Computed values

At the DFT-r2SCAN level, SnZn5Se2Te4 (space group P3m1) shows an average volume per atom of 29 Å³/atom.

At the HSE06+D3 level, orthorhombic carbon ditelluride (CTe2) (space group Pbcn) shows an average volume per atom of 39 Å³/atom.

According to r2SCAN+rVV10, trigonal Ta2MoSe4Te2 (space group P3m1) has an average volume per atom of 24 Å³/atom.

According to DFT-PBEsol, monoclinic TlKIn2O2 (space group Cm) (at 6 GPa) has an average volume per atom of 19 Å³/atom.

According to rVV10, monoclinic C10H10Br4N2Zn (space group P2_1/c) has an average volume per atom of 14 Å³/atom.

According to optB88-vdW, ZrMo2Se8 (space group P-3m1) has an average volume per atom of 29 Å³/atom.

At the DFT-PBEsol level, tetragonal MnCo2Pd9 (space group P4/mmm) shows an average volume per atom of 14 Å³/atom.

At the BEEF-vdW level, orthorhombic Hf3Co4Ge4 (space group Immm) shows an average volume per atom of 15 Å³/atom.

At the DFT-r2SCAN level, orthorhombic RbAlS2 (space group Ama2) shows an average volume per atom of 32 Å³/atom.

At the GFN1-xTB (tight binding) level, monoclinic zirconium triselenide (ZrSe3) (space group P2_1/m) (+1.6% uniaxial strain along [001]) (remark: doubtful: it relaxed to a cell whose proportions differ from the given one's by over 8%) shows an average volume per atom of 22 Å³/atom. Experiment gives unstrained ZrSe3 (P21/m) a volume of 23.74 Å³/atom (diffraction).

At the MACE-MPA-0 (machine-learned potential) level, hexagonal LaNiSn (space group P-62m) shows an average volume per atom of 22 Å³/atom.

According to DFT-PBEsol, Sr4PSbICl (space group P-1) (P2/m order) has an average volume per atom of 34 Å³/atom.

According to rev-vdW-DF2, triclinic Hf2ZrSnS8 (space group P1) (Cm order) has an average volume per atom of 23 Å³/atom.

At the r2SCAN+rVV10 level, monoclinic C6HI2N3O6 (space group C2) shows an average volume per atom of 15 Å³/atom.

According to PET-OMat-S (machine-learned potential), orthorhombic PbCd3SeTe3 (space group Pmm2) has an average volume per atom of 38 Å³/atom.

According to DFT-r2SCAN, TaHf6 (space group I4/mmm) has an average volume per atom of 22 Å³/atom.